First-principles data

Compound	Space group	Case	measured	Theory	Remark	Result
Na2LiS3	Cm	-	-	GW (G₀W₀@HSE06)	-	calculated E_g^dir 4.274 eV
TiAuZnAl	Pmmm	on the lattice of TiAuZnGa	-	SG4	-	density of states N(E) averaged over approximately E_F ± 0.2 eV 0.539 states/eV per atom; average electron speed at the Fermi level 4.525 10⁵ m/s
PbZn3SSe3	Cm	-	-	HSE06	-	ρ 5.559 g/cc; mean NN distance 2.467 Å; a 14.38 Å; lattice constant b 4.035 Å; unit cell dimension c 7.241 Å; β (conventional cell) 107.0 °
CsHgSb	R3m	-	-	PBEsol	-	calculated electronic band gap 0.00 eV
Pd2Au2Sn	I4/mmm	-	-	optB88-vdW	-	heat of formation -0.24 eV/atom
Li3Ti3Ir3SnSi2	Imm2	+2.25% biaxial strain in the (100) plane	-	PET-OMAD-S (machine-learned potential)	-	lowest zone-center optical phonon frequency (negative if imaginary) 84.89 cm⁻¹
K2YO6Cl	Fm-3m	-	-	MACE-MPA-0 (machine-learned potential)	-	heat of formation -1.10 eV/atom
K2ScInO4	P2/m	-	-	r2SCAN	-	ρ 4.448 g/cc; mean NN distance 2.304 Å; a 5.658 Å; lattice constant b 3.256 Å; unit cell dimension c 6.411 Å; β (conventional cell) 107.3 °
LiC2HO2	P-1	-1.5% uniaxial strain along [100]	-	r2SCAN	-	static dielectric constant κ 4.4
ZrRhBi	F-43m	-2% biaxial strain in the (001) plane	-	RS-DDH	-	calculated electronic band gap 1.20 eV
Sr2Cr3As2O2	I-4m2	at 12 GPa	Sr2Cr3As2O2 (I4/mmm) at ambient pressure: ordered moment 3.34 μB (for Cr, neutron powder diffraction)	PBEsol	-	density of states N(E) averaged over approximately E_F ± 0.2 eV 0.359 states/eV per atom; spin polarisation near the Fermi level 23.30 %; maximum atom-resolved spin moment 2.460 μ_B
Ca6SnO8	Fm-3m	-	-	LDA+U	-	CBM effective mass 0.40 m0
W2SnS3Se3	Cm	+1.6% biaxial strain in the (001) plane	-	HSE06+D3(BJ)	-	calculated E_g^dir 0.903 eV; strain energy 7.010 meV atom⁻¹; average in-plane normal stress (+ tensile, − compressive) 3.477 GPa
Cs2Zn2SnTe4	C2/m	-	-	r2SCAN	-	volume per atom 36.4 Å^3/atom
Zn4S2SeTe	Amm2	-	-	HSE06	without LO-TO splitting	highest optical phonon frequency at Γ 289 cm⁻¹
La3Au3Sb2AsH3	R3	-	-	PET-MAD-S 1.6 (machine-learned potential)	-	polycrystalline shear modulus in the Voigt-Reuss-Hill approximation 29.09 GPa; E_Hill 76.70 GPa; highest phonon frequency at q = 0 for the cell used in the calculation 1195 cm⁻¹; excess enthalpy over a mechanical mixture of P3m1 LaAuAsH and P3m1 LaAuSbH 3.814 meV atom⁻¹; VRH Poisson's ratio 0.318; polycrystalline longitudinal sound velocity 3.465 km s⁻¹
Rb2NaZrOF5	I4mm	-	-	LDA	doubtful	orientationally averaged effective hole mass (harmonic average) 3.582 m0
Pb5Si7	P3m1	-	-	PET-OMAD-S (machine-learned potential)	doubtful: it relaxed to a cell whose proportions differ from the given one's by over 8%; without LO-TO splitting	highest optical phonon frequency at Γ 431 cm⁻¹
Zr2NbAu	P4/mmm	-	-	PBEsol	-	Debye temperature derived from elastic moduli 250.3 K
Pd2AuAl	P4/mmm	-	-	PBEsol	-	bulk resistivity × MFP, directional mean 10.65 10⁻¹⁶ Ω m²; resistivity–mean free path product in the basal plane 11.48 10⁻¹⁶ Ω m²; ρ_0 × λ (∥ c) 9.299 10⁻¹⁶ Ω m²; VRH Poisson's ratio 0.364; polycrystalline longitudinal sound velocity 4.519 km s⁻¹; polycrystalline shear wave velocity 2.087 km s⁻¹
YAuSi	P6_3mc	-	-	HSEsol	-	lowest zone-center optical phonon frequency (negative if imaginary) 75.78 cm⁻¹
Zr3As2O3	Cmcm	-	-	HSE06	-	CBM effective mass 0.82 m0
Ge2Sn3Si2C	Amm2	-	-	HSE06	-	heat of formation 0.56 eV/atom
alpha-titanium	P6_3/mmc	-1% uniaxial strain along [11-20]	unstrained Ti (P63/mmc): volume 17.64 Å³/atom (diffraction)	MACE-MPA-0 (machine-learned potential)	-	volume per atom 17.2 Å^3/atom